DFT results

[LDA] Ga1 P1 Se4 (P-42c) (remark: doubtful: it relaxed to a cell whose proportions differ from the given one's by over 8%): volume = 26.0 A^3/atom
[WC] Zr5Nb3 intermetallic (P4/mmm): D(E) averaged from about 0.2 eV below to about 0.2 eV above EF = 1.819 states/eV per atom
[r2SCAN+SOC] Ba2Au intermetallic (P-3m1), [11-20]–[0001] shear strain: +3%: computed VBM–CBM gap = 0.00 eV
[BEEF-vdW] Ti3Au (P4/mmm), +1% biaxial strain in the (001) plane (remark: without LO-TO splitting): top zone-centre optical mode = 285 1/cm
[N12] Ir5CuAl4 intermetallic (P4/mmm): E_form = -0.75 eV atom⁻¹
[PET-MAD-S 1.6 (machine-learned potential)] Sc2PdAl6 intermetallic (P-3m1): lowest optical-branch frequency at the BZ center (negative for an imaginary mode) = 103.2 1/cm
[LDA] F1 O3 S1 Sb1 (P2_1/m): computed VBM–CBM gap = 3.23 eV
[PBEsol] Ti7In intermetallic (Fm-3m): longitudinal sound speed in the polycrystalline material = 5.739 km s⁻¹, transverse acoustic velocity vT in polycrystalline form = 2.934 km s⁻¹, Debye temperature (elastic) = 379.8 K
[PBEsol] bct Si (I4/mmm): volume = 21.2 A^3/atom; vs experiment: Si (Fd-3m): volume 20.02 Å³/atom (diffraction)
[r2SCANh+SOC] niobium arsenide NbAs2 (C2/m), (001) biaxial strain, ε = +1% (remark: doubtful): computed VBM–CBM gap = 0.15 eV; vs experiment: unstrained NbAs2 (C2/m): band gap 0 eV (a metal, no gap)
[HSE03+SOC] lithium strontium gold oxide LiSr2AuO4 (P4/mmm): lowest optical-branch frequency at the BZ center (negative for an imaginary mode) = 95.94 1/cm
[r2SCAN+D3(BJ)] 1T-VS2: D(E) averaged from about 0.2 eV below to about 0.2 eV above EF = 0.329 states/eV per atom, Fermi-surface average of vF = 1.527 10⁵ m/s, spin polarization near the Fermi level = 67.85 %, maximum atom-resolved spin moment = 1.089 Bohr magnetons
[r2SCAN-L] Ti2PtAl3 intermetallic (R-3m): computed VBM–CBM gap = 0.00 eV
[rev-vdW-DF2] AuAlS2 (R-3m): elastic stiffness coefficient c13 = 49.82 GPa, elastic stiffness coefficient c33 = 331.8 GPa, elastic stiffness coefficient c44 = 11.62 GPa, VRH Poisson's ratio = 0.340, longitudinal sound speed in the polycrystalline material = 4.465 km s⁻¹, transverse acoustic velocity vT in polycrystalline form = 2.200 km s⁻¹
[GW (G0W0 from r2SCAN)] Ge4 Se3 Sn1 Te2 (R3m): computed VBM–CBM gap = 0.54 eV
[PET-OMat-S (machine-learned potential)] yttrium lanthanum silicide Y2LaSi6 (P6/mmm): compression modulus = 77 GPa
[PBEsol] barium indium silicide Ba2In3Si (Amm2): D(E) averaged from about 0.4 eV below to about 0.4 eV above EF = 0.643 states/eV per atom, largest normal-mode wavenumber at the simulation cell's Brillouin-zone center = 245.9 1/cm
[PBEsol] RbMg4PAs2 (P4/mmm): computed direct band gap = 1.233 eV
[GFN1-xTB (tight binding)] Al1 As2 Ga2 P1 (I-4m2), (001) biaxial strain, ε = -0.8%: strain energy Es = 0.833 meV per atom, mean in-plane stress (negative in compression) = -0.747 GPa
[vdW-DF3-opt2] S1 Se1 Te2 Zr2 (P3m1), +1% strain applied along the [11-20] axis: volume = 27.0 A^3/atom
[PBEsol] europium vanadium nickel arsenide EuVNiAs2 (I-4m2): volume = 17.7 A^3/atom
[PBEsol] tin germanide Sn3Ge5 (P-4m2), (110) biaxial strain, ε = +0.75%: lowest optical-branch frequency at the BZ center (negative for an imaginary mode) = 46.86 1/cm
[PET-OMat-S (machine-learned potential)] MgCu2SnTe3Se (Cm): volume = 29.1 A^3/atom
[HSE06] mercury magnesium oxide HgMg3O4 (P-4m2): volume = 13.1 A^3/atom